Simulation summary

wurtzite cadmium telluride (space group No. 186), shear strain of +1.5% between the [112̄0] and [11̄00] directions
functional: bond-order (force field)
remark: without LO-TO splitting
top optical phonon: 185 cm-1
measured: unstrained CdTe (F-43m): highest zone-centre phonon = 141 cm⁻¹ (Raman scattering)

Zr3In (space group P63/mmc)
functional: PET-OMAD-S (machine-learned potential)
remark: without LO-TO splitting
top optical phonon: 192 cm-1

ordered NaBeP₀.₅As₀.₅ (space group No. 187)
functional: DFT-PBEsol
remark: without LO-TO splitting
top optical phonon: 628 cm-1

Ba4O3F2 (space group C2/m)
functional: DFT-r2SCAN
remark: without LO-TO splitting
top optical phonon: 368 cm-1

HfZr₂S₂Se₄ (space group No. 156), at a pressure of 3 GPa
functional: MACE-MPA-0+D3(BJ) (machine-learned potential)
remark: without LO-TO splitting
top optical phonon: 326 cm-1

NaMg2AlS4 (space group I-42m), -2.4% biaxial strain in the (100) plane
functional: DFT-PBEsol
remark: without LO-TO splitting
top optical phonon: 452 cm-1

MgPb₂SnSe₄ (space group No. 12), at a pressure of 2 GPa
functional: PET-OMat-S (machine-learned potential)
remark: without LO-TO splitting
top optical phonon: 198 cm-1

MgHfCu₄ (space group No. 216)
functional: DFT-r2SCAN
remark: without LO-TO splitting
top optical phonon: 317 cm-1

BaAg₂SnS₂Se₂ (space group No. 5), +2% biaxial strain in (001), no Poisson relaxation
functional: DFT-r2SCAN
remark: without LO-TO splitting
top optical phonon: 333 cm-1

CaIrRhO₆ (space group No. 149)
functional: DFT-r2SCAN
remark: without LO-TO splitting
top optical phonon: 666 cm-1

RbCu₂VS₄ (space group No. 40), shear strain of +2.25% between the [100] and [010] directions
functional: MACE-MPA-0 (machine-learned potential)
remark: without LO-TO splitting
top optical phonon: 438 cm-1

Ru₂Si (space group No. 189)
functional: DFT-r2SCAN
remark: without LO-TO splitting
top optical phonon: 465 cm-1

A15 Mo₃Sn (space group No. 223), biaxial ε∥ = +1.6%, (110) plane
functional: DFT-r2SCAN
remark: without LO-TO splitting
top optical phonon: 238 cm-1

YSbOS2 (space group P4/nmm), on the lattice of BiSbOS2
functional: rVV10
remark: without LO-TO splitting
top optical phonon: 500 cm-1

Sr3SSe2 (space group P-3m1), +1% uniaxial strain along [1-100]
functional: DFT-r2SCAN
remark: without LO-TO splitting
top optical phonon: 233 cm-1

YRuSi (space group No. 129)
functional: DFT-r2SCAN
remark: without LO-TO splitting
top optical phonon: 349 cm-1